Computed values

Calculations on orthorhombic BiNiO3 (Pnma) (+3% biaxial strain in the (001) plane) with PBE yield a D(E) averaged from about 0.4 eV below to about 0.4 eV above EF of 0.482 states/eV per atom.
With PBE, we obtain for ordered Cd0.25Zn0.75S (P-43m) (in the unit cell of CdZn3Se4) a computed lowest direct bandgap of 1.336 eV. Experiment gives Cd0.25Zn0.75S (alloy, P63mc) a band gap of 3.2 eV (film, optical absorption).
With PBEsol, we obtain for HgZnSTe (P3m1) (at 4.5 GPa) a mean atomic volume of 25 Å³ per atom.
Calculations on LiTi3O4 (Cmmm) (at 20 GPa) with PBE+U yield a D(E) averaged from about 0.2 eV below to about 0.2 eV above EF of 0.331 states/eV per atom.
Calculations on BaTiO3 (Amm2) with HSE06 yield a computed lowest direct bandgap of 3.770 eV. In experiments on BaTiO3 (tetragonal, P4mm), the smallest direct gap is 3.13 eV (single crystal, 298 K, from k^2 extrapolation, optical absorption edge).
With PBEsol, we obtain for In3As2Sb (I-4m2) an E_form of -0.1 eV/atom.
With optB86b-vdW, we obtain for a two-dimensional structure of TiFeCl6 a valence band maximum below the vacuum level of 5.9 eV.
Calculations on rock-salt cesium bromide with PET-MAD-S 1.6 (machine-learned potential) yield a mean atomic volume of 49 Å³ per atom.
Calculations on ScCu2GaO4 (P-3m1) (+0.8% axial strain in the [0001] direction) with MACE-MPA-0 (machine-learned potential) yield a mean atomic volume of 12 Å³ per atom.
Calculations on Ba2SrTi3O9 (Pm) with PBEsol yield an average electron effective mass of 0.64 m₀.
With WC, we obtain for Sn3STe2 (P-3m1) a B0 of 53 GPa.
With HSE06, we obtain for W3VS5Se3 (P3m1) a maximum local spin moment of 1.188 μ_B.